| Formula | Space group | Case | Theory | Remark | Ionisation energy [eV] | observed |
|---|---|---|---|---|---|---|
| wurtzite AlAs | P63mc | (10-10) surface, 10.5 Å film | PBE | - | 5.3 | AlAs (F-43m): ionisation energy = 6 eV |
| tetragonal HgK2O2(1 0 0) surface | I4/mmm, tetragonal | thickness t = 5.8 Å | revPBE+D3(BJ) | - | 2.9 | - |
| rhombohedral AlScN2(11-20) surface | R-3m, rhombohedral | thickness t = 4.5 Å | PBEsol | - | 3.7 | - |
| hexagonal CaFCl(11-20) surface | P63/mmc, hexagonal | thickness t = 9.8 Å | PBE+D3(BJ) | - | 6.2 | - |
| trigonal Ga3PAsSb(11-20) surface | P3m1, trigonal | thickness t = 8.1 Å | PBEsol | - | 4.9 | - |
| zinc-blende ZnS | F-43m | (110) surface, 7.7 Å film | LAK | - | 6.5 | ionisation energy = 7.5 eV ((110) face, photoemission) |
| wurtzite germanium carbide(10-10) surface | P63mc, hexagonal | 14.0 Å thick hydrogen-passivated film | revTPSS | - | 4.4 | - |
| HfZrO4 | Cmmm | (100) surface, 10.2 Å film | PBEsol | - | 7.0 | - |
| Sb2BiBrI2 | P21 | (100) surface, 8.7 Å film | LDA | - | 5.6 | - |
| rhombohedral Li4NCl(11-20) surface | R-3m, rhombohedral | thickness t = 5.4 Å | HSE06@PBE | - | 3.8 | - |
| trigonal Ga2PAs(11-20) surface | P3m1, trigonal | thickness t = 3.9 Å | PBEsol | - | 5.7 | - |
| HfSeS | - | sheet | PBE | - | 5.8 | - |
| wurtzite zinc telluride(11-20) surface | P63mc, hexagonal | thickness t = 6.5 Å | LDA | - | 5.7 | ZnTe (F-43m): ionisation energy = 5.79 eV |
| trigonal Sn2GeSeTe2(11-20) surface | P3m1, trigonal | thickness t = 8.7 Å | PBEsol | - | 4.8 | - |
| hexagonal Hg3AsSe4I | P63mc, hexagonal | ultrathin sheet, 2-layer slab | revPBE+D3 | doubtful | 5.1 | - |
| monoclinic Te8S(1 0 0) surface | C2, monoclinic | thickness t = 14.7 Å | PBE | - | 4.5 | - |
| Al2PAs | P3m1 | (11-20) surface, 7.9 Å film | PBE | - | 5.7 | - |
| Si3Ge2Sn | P3m1 | (11-20) surface, 4.0 Å film, hydrogen-capped | PBEsol | - | 5.0 | - |
| trigonal Al2GaAs2Sb(11-20) surface | P3m1, trigonal | thickness t = 6.2 Å | PBEsol | - | 5.1 | - |
| A-type Y2O3 | P-3m1 | (0001) surface, 5.9 Å film | r²SCAN | - | 6.7 | - |
| rhombohedral BiSbSeTe2 | R3m, rhombohedral | ultrathin sheet, 1-layer slab | r²SCAN+D3(BJ) | doubtful | 5.3 | - |
| rhombohedral In2SeS | R3m, rhombohedral | ultrathin sheet, 4-layer slab | HSE06@PBE | doubtful | 6.3 | - |
| rhombohedral bismuth telluride | R-3m, rhombohedral | ultrathin sheet, 2-layer slab | PBE+D3(BJ) | - | 5.0 | Bi2Te3 (R-3m): ionisation energy = 5.3 eV (photoemission threshold) |
| monoclinic zirconium titanate(0 0 1) surface | P2/c, monoclinic | thickness t = 7.6 Å | LDA | - | 6.2 | - |
| cubic AgBa2Sb(1 1 0) surface | Fm-3m, cubic | thickness t = 8.7 Å | PBE | - | 2.8 | - |
| ZnSnS2 | - | point defect In_Sn in a sheet, In doping level: 11.1% | HSE06 | doubtful | 6.2 | - |
| Sc3BiSe2S4 | - | ultrathin sheet | PBEsol0 | doubtful | 7.6 | - |
| cubic boron phosphide(1 1 0) surface | - | thickness t = 6.4 Å | HSE06 | - | 6.3 | - |
| Ge2BiSbTe5 | Cm | (010) surface, 9.1 Å film | LDA | - | 4.9 | - |
| SnSiP2 | - | ultrathin sheet | PBE0@PBE | doubtful | 6.2 | - |
| WSSe | - | P substituting for S in a sheet, 1 in 12 | PBE0@PBE | doubtful | 6.3 | - |
| trigonal SiGe(11-20) surface | P-3m1, trigonal | 5.9 Å thick hydrogen-passivated film | HSE06 | - | 5.5 | - |